Computed values

With WC, we obtain for Heusler LaCu₂In (ε_[111] = -1.5%, uniaxial) (remark: without LO-TO splitting) an ω_max(Γ) of 175 cm^-1.
With DFT (PBEsol), we obtain for ScNiSb [F-43m] (on the lattice of HoNiSb) (remark: without LO-TO splitting) an ω_max(Γ) of 198 cm^-1.
With MACE-MPA-0 (machine-learned potential), we obtain for Ba2IrO4 [I4/mmm] (+1.5% uniaxial strain along [100]) (remark: without LO-TO splitting) an ω_max(Γ) of 501 cm^-1.
With MACE-MPA-0 (machine-learned potential), we obtain for CdHgSTe [R3m] (at 1 GPa) (remark: without LO-TO splitting) an ω_max(Γ) of 229 cm^-1.
With r2SCAN meta-GGA, we obtain for Sn₃Si₂GeS₁₂ [P2] (at 2.5 gigapascals) (remark: without LO-TO splitting) an ω_max(Γ) of 546 cm^-1.
With PET-OMAD-S (machine-learned potential), we obtain for ordered Zr₀.₂₅Ti₀.₇₅Si [Pm] (remark: without LO-TO splitting) an ω_max(Γ) of 443 cm^-1.
With DFT (PBEsol), we obtain for NiCu2 [Fm-3m] (remark: doubtful: differences from other cells or methods may come from unequal k-meshes, smearings or other settings; without LO-TO splitting) an ω_max(Γ) of 274 cm^-1.
Calculations on w-InN (ε_[11̄00] = +1.5%, uniaxial) with r2SCAN meta-GGA (remark: without LO-TO splitting) yield an ω_max(Γ) of 567 cm^-1. In experiments on InN (F-43m), the highest zone-centre phonon is 457 cm⁻¹ (film, Raman scattering).